First-principles data

| formula | space group | case | method | remark | result | measured |
|---|---|---|---|---|---|---|
| TiPtS2Se2 | P-3m1 | - | LDA | - | average DOS within approximately ±0.2 eV of the Fermi level 0.387 states/eV per atom | - |
| AlPO4 | Cmmm | - | r2SCAN | - | lowest zone-center optical phonon frequency (negative if imaginary) 205.9 cm^-1; mean κ_lat (T = 300 K) 55.21 W/(m K); directionally averaged lattice thermal conductivity at 300 K without isotope scattering 55.37 W/(m K) | - |
| Ce2Ru2Zn | No. 71 | constrained to the La2Ru2Zn lattice | r2SCAN | - | average DOS within approximately ±0.2 eV of the Fermi level 1.713 states/eV per atom | - |
| Ba6TiO8 | No. 225 | - | PBEsol | without LO-TO splitting | maximum zone-center phonon frequency (no LO-TO splitting) 514 cm^-1 | - |
| ordered Mg0.25Zn0.5Cd0.25Te0.5Se0.5 | No. 6 | - | PBEsol | - | harmonic mean of the directional hole effective masses 0.206 m_e; Hill shear modulus 18.50 GPa; Young's modulus (Voigt–Reuss–Hill average) 49.24 GPa; largest normal-mode wavenumber at the simulation cell's Brillouin-zone center 265.9 cm^-1; ν_VRH 0.331; longitudinal sound speed in the polycrystalline material 3.780 km/s | - |
| BaZn2Sn | No. 166 | - | HSE06 | - | average DOS within approximately ±0.2 eV of the Fermi level 0.557 states/eV per atom; mean carrier speed at the Fermi energy 5.532 10⁵ m/s | - |
| ordered Cd0.6Zn0.4S0.2Te0.8 | No. 8 | - | HSE06 | - | mean atomic volume 30.5 Å³/atom | - |
| Na2SnCd2Te4 | C2/m | - | r2SCAN | - | E_f -0.62 eV/atom | - |
| BaCaSiBi | No. 47 | - | r2SCAN+SOC | - | E_f -0.45 eV/atom | - |
| L12 Mn3Ge | Pm-3m | +2% biaxial strain in the (001) plane | PET-OMat-S (machine-learned potential) | - | E_strain 4.430 meV atom⁻¹; half-trace of the in-plane stress tensor (compression negative) 3.024 GPa | - |
| Cu2GeSSe2 | No. 36 | - | HSE06 | - | mean atomic volume 20.7 Å³/atom | - |
| Sn2TeSe4S2 | No. 5 | - | r2SCAN+D3(BJ) | - | average distance between S and its 3 nearest neighbours 2.621 Å; average distance between Se and its 3 nearest neighbours 2.739 Å | - |
| BaMgOPo | No. 186 | - | r2SCAN | - | harmonic mean of the directional hole effective masses 0.423 m_e | - |
| In3Ga3Sb4As2 | No. 156 | - | optB88-vdW | doubtful: it includes the strain energy of another functional's geometry | E_f -0.12 eV/atom | - |
| ordered Hg0.5Zn0.5S0.5Se0.5 | No. 156 | under biaxial strain of +3% in the (0001) plane, other dimensions fixed | LAK | - | calculated energy gap 0.48 eV | - |
| LiAlSi2O6 | No. 21 | - | vdW-DF-cx | - | calculated energy gap 5.18 eV | - |
| AlB2-type chromium diboride | - | +2.25% (11-20) biaxial strain | MACE-MPA-0 (machine-learned potential) | - | mean atomic volume 7.8 Å³/atom | unstrained CrB2 (P6/mmm): volume = 7.82 Å³/atom (diffraction) |
| orthorhombic potassium cyanide | No. 59 | - | PBEsol | - | mean high-frequency relative permittivity 2.114; mean long-wavelength refractive index 1.454 | KCN (Fm-3m): refractive index = 1.41 (single crystal, at 589 nm, 298 K) |
| ZnLi2SiS4 | No. 31 | - | LDA+U | - | electron band mass 0.30 m_e | - |
| ScTiP2 | I41/amd | on the lattice of ScHfP2 | r2SCAN | - | phonon-induced electrical resistivity parallel to the basal plane at 300 K 61.52 micro-ohm cm; c-axis resistivity due to electron-phonon scattering at 300 K 84.38 micro-ohm cm; λ_ep 0.626; electronic mean free path at T = 300 K 2.598 nm | - |
| Hf2ZrSe4Te2 | No. 156 | - | r2SCAN+D3(BJ) | - | average DOS within approximately ±0.2 eV of the Fermi level 0.140 states/eV per atom | - |
| CaIn2Se4 | No. 97 | - | WC | - | E_f -0.88 eV/atom | - |
| Cd3Zn2S4Se | R3m | -1.5% uniaxial strain along [11-20] | PBE0+SOC | - | calculated energy gap 2.23 eV | - |
| Ir2ZnGe | No. 123 | - | r2SCAN | - | ρ_0 × λ (∥ c) 24.32 10⁻¹⁶ Ω m² | - |
| HgZn3Se2Te2 | R3m | - | r2SCAN | - | lowest zone-center optical phonon frequency (negative if imaginary) 19.59 cm^-1 | - |
| PtAlO4 | No. 65 | - | SevenNet-l3i5 (machine-learned potential) | without LO-TO splitting | maximum zone-center phonon frequency (no LO-TO splitting) 714 cm^-1 | - |
| Cu2HgGeTe2SSe | No. 8 | - | TPSS | - | average DOS within approximately ±0.4 eV of the Fermi level 0.172 states/eV per atom | - |
| AuIrS2 | No. 166 | +2% [0001] uniaxial strain, lateral dimensions fixed | r2SCAN | - | E_strain 7.649 meV atom⁻¹; uniaxial normal stress (compression negative) 6.244 GPa | - |
| NbW2S4Te2 | No. 8 | under 3 GPa pressure | BEEF-vdW | - | calculated energy gap 0.00 eV | - |
| BaPtTe | P63/mmc | - | PBEsol | - | elastic stiffness c44 27.61 GPa; ν_VRH 0.312; longitudinal sound speed in the polycrystalline material 3.363 km/s; S-wave velocity of the polycrystalline material 1.759 km/s; θ_D from the mean sound velocity 192.2 K | - |
| Sc3HfCu2 | P4/mmm | - | r2SCAN | - | unit cell dimension a 3.212 Å; unit-cell parameter c 11.07 Å; volumetric mass density 6.406 g/cm^3; nearest-neighbor distance averaged over all atoms 2.866 Å | - |
| CaCuB | No. 187 | - | PBEsol | - | average DOS within approximately ±0.2 eV of the Fermi level 0.719 states/eV per atom; free-carrier plasma energy averaged over all directions 6.262 eV; Drude ħω_p (ab-plane component) 7.332 eV; c-axis Drude plasma frequency 3.184 eV; directionally averaged resistivity–mean free path product 8.083 10⁻¹⁶ Ω m²; resistivity–mean free path product in the basal plane 6.424 10⁻¹⁶ Ω m² | - |